PBE gives the neutral Si vacancy (VSi) (site 1 of 2) in monoclinic HfGeSi2O8 [C2] (cell size N_atoms = 24) a calculated widest gap near the Fermi level of 2.729 eV and a calculated gap between filled and empty levels of 0.586 eV.

BLYP gives a neutral Y vacancy in YRu2Si2 [I4/mmm] (25-atom cell, from the pure elements) (remark: doubtful: it includes the strain energy of another functional's geometry) a defect formation energy of 3.62 eV.

PBEsol predicts that HgZnSe2 [P3m1] has a volume of 25.5 Å³ per atom.

PBE+D3(BJ) gives Al2SeS [R3m] a lattice constant a of 3.637 Å, a lattice constant c of 23.98 Å, a density of 2.991 g/cm³, a mean distance to the nearest neighbour of 2.382 Å and a mean spacing of the layers of 7.995 Å.

LDA predicts that the neutral Ag self-interstitial (Ag(i)) in cubic silver thioarsenate [P-43m] (supercell size: 32 atoms, reference: pure elements) (remark: doubtful: it includes the strain energy of another functional's geometry) has a defect formation energy of 0.05 eV.

HSE06 gives a 2D form of trigonal In2SeS [P3m1] (2L) an ionization potential of 6.23 eV.

LDA gives B3PAsSb [P3m1] a lattice constant a of 3.414 Å, a lattice constant c of 8.381 Å, a density of 5.106 g/cm³, a mean distance to the nearest neighbour of 2.024 Å and a shortest distance between two atoms of 1.940 Å.

PBE gives Al at the Sn position (AlSn) in cubic Sn3SiGe4 [P-43m] (1 in every 12 substituted) (remark: doubtful) a density of states within about 0.4 eV of the Fermi level of 0.134 states/eV per atom.

PET-OMat-S (machine-learned potential) predicts that trigonal Ta2NbC3 [P-3m1] has an energy of formation of -0.60 eV per atom.

PBE gives a (100)-oriented surface of orthorhombic Ag2CuSn [Pmn21] (9.2 Å slab) (remark: doubtful: it includes the strain energy of another functional's geometry) a surface energy of 0.58 J/m².

PBE gives O at the C position (OC) in cubic tantalum carbide (1 in every 16 substituted) (remark: doubtful: it includes the strain energy of another functional's geometry) a substitution energy of -2.25 eV.

PW91 predicts that a (001)-oriented surface of tetragonal IrPt4 [I4/m] (3.9 Å slab) has a density of states within about 0.2 eV of the Fermi level of 1.563 states/eV per atom.

PBEsol predicts that a (010)-oriented surface of orthorhombic GeSc2Se2Te2 [Imm2] (14.2 Å slab) has an electron affinity of 4.32 eV.

PBEsol predicts that monoclinic In2Ga3AlAs6 [Cm] (remark: doubtful: the gap is so narrow that the bands may be inverted) has a mean electron mass of 0.02 electron masses.

PBE gives Sn at the Si position (SnSi) in MnP-type nickel monosilicide [Pnma] (1 in every 16 substituted) (remark: doubtful: the k-mesh, or the interpolation on it, may be too coarse) a lattice constant a of 5.212 Å, a lattice constant b of 3.404 Å and a lattice constant c of 5.651 Å.

HSE03 predicts that the neutral F vacancy (VF) in hexagonal LaH2F [P6/mmm] (cell size N_atoms = 32) has a calculated widest gap near the Fermi level of 1.650 eV, a calculated gap between filled and empty levels of 0.933 eV, a net spin moment of the cell of 1 μB and a largest spin moment on one atom of 0.040 μB.

PBEsol predicts that a (001)-oriented surface of rock salt titanium carbide (13.0 Å slab) has a density of states within about 0.2 eV of the Fermi level of 0.147 states/eV per atom.

r2SCAN predicts that monoclinic In3AlP4 [Cm] has a mean electron mass of 0.12 electron masses.

r2SCAN gives the (100) surface of SiGe [Pmma] (9.8 Å film, hydrogen-capped) an electron affinity of 3.36 eV.

HSE06@PBE predicts that a neutral Hf-on-Zr antisite (HfZr) in a sheet of HfZrSnSe6 (cell size N_atoms = 36) has an electron affinity of 5.27 eV.

r2SCAN+D3(BJ)-ATM predicts that a (110)-oriented surface of tetragonal silver indium selenide (6.4 Å slab) has a surface energy of 0.44 J/m².

PBE predicts that a (10-11)-oriented surface of hexagonal ZrCo6Ge6 [P6/mmm] (3.8 Å slab) has a surface energy of 1.41 J/m².

In experiments on Mg3P2 (Ia-3), the formation enthalpy is -464.42 kJ/mol (298 K). PW91 gives Mg3P2 [Pn-3m] an energy of formation of -0.55 eV per atom.

PBE+D3 predicts that monoclinic CdHgZnS3 [Cm] (remark: doubtful: it includes the strain energy of another functional's geometry) has an energy of formation of -0.65 eV per atom.

BLYP predicts that F at the O position (FO) (6-fold site) in tetragonal Sr2HfRuO6 [I4/m] (with 16.7% fluorine) has a net spin moment of the cell of 1 μB and a largest spin moment on one atom of 0.717 μB.

HSEsol gives a (11-20)-oriented surface of rhombohedral PbSnSe2 [R-3m] (4.3 Å slab) an electron affinity of 3.35 eV.

PBEsol+D3(BJ) predicts that cubic Ca4TeSe3 [Pm-3m] has a highest zone-centre vibration of the computed cell of 254.6 cm⁻¹ and an energy of mixing from CaSe and CaTe in the Fm-3m structure of 39.24 meV/atom.

Experimentally, CdO (Fm-3m) has a smallest direct gap of 2.28 eV (100 K, thermoreflectance). HSE06 predicts that cubic cadmium oxide [F-43m] has a calculated smallest direct gap of 0.999 eV.

optB88-vdW gives a 2D form of monoclinic WMoSe4 [Cm] (1-layer slab) an electron affinity of 3.94 eV.

r2SCAN gives a (010)-oriented surface of orthorhombic CsNC [Amm2] (8.6 Å slab) an electron affinity of 0.95 eV.

PBEsol0 gives a 2D form of monoclinic MgSn2GeO4 [Pm] (1-layer slab) a calculated band gap of 4.14 eV.

Measurements on Ga0.2In0.8P (alloy, F-43m) find a band gap of 1.54 eV (single crystal, 300 K, direct, absorption). PBE gives rhombohedral In4GaP5 [R3m] a calculated smallest direct gap of 0.468 eV.